We ran r²SCAN+rVV10 on monoclinic O7 Si2 W1 (space group C2) and found that its average volume per atom is 14 Å³ per atom.
We ran DFT (r2SCAN) on orthorhombic As1 Cs1 O3 (space group Pbcm) and found that its average volume per atom is 19 Å³ per atom.
When monoclinic Br7 Ir1 Pt1 (space group P2_1/c) is calculated with r²SCAN+rVV10, the average volume per atom is 27 Å³ per atom.
We ran r²SCAN+rVV10 on tetragonal Be1 Hg1 O2 (space group P4_12_12) and found that its average volume per atom is 11 Å³ per atom.
We ran r²SCAN+rVV10 on triclinic La1 O5 W1 (space group P-1) and found that its average volume per atom is 13 Å³ per atom.
We ran DFT (r2SCAN) on Co2TiGa (space group I4/mmm) and found that its average volume per atom is 12 Å³ per atom. Experimentally, Co2TiGa (Fm-3m) has a volume of 12.50 Å³/atom (diffraction).
When CuCoVO4 (space group Imma) is calculated with r²SCAN+U+rVV10, the average volume per atom is 10 Å³ per atom.
When monoclinic Ca3 Fe2 O14 Si4 (space group C2/c) is calculated with r²SCAN+U, the average volume per atom is 12 Å³ per atom.
When orthorhombic As2 Pd1 (space group Pnnm) (no spin) is calculated with r²SCAN+rVV10, the average volume per atom is 19 Å³ per atom. Experimentally, As2 Pd1 (Pa-3) has a volume of 17.87 Å³/atom (diffraction).
We ran DFT (r2SCAN) on orthorhombic Ca4 Ga5 Sb10 (space group Pmc2_1) (no spin) and found that its average volume per atom is 30 Å³ per atom.
We ran r²SCAN+rVV10 on monoclinic C1 Hf2 O2 (space group C2/m) and found that its average volume per atom is 12 Å³ per atom.
We ran DFT (r2SCAN) on triclinic Cu1 F6 Sr1 (space group P-1) and found that its average volume per atom is 12 Å³ per atom.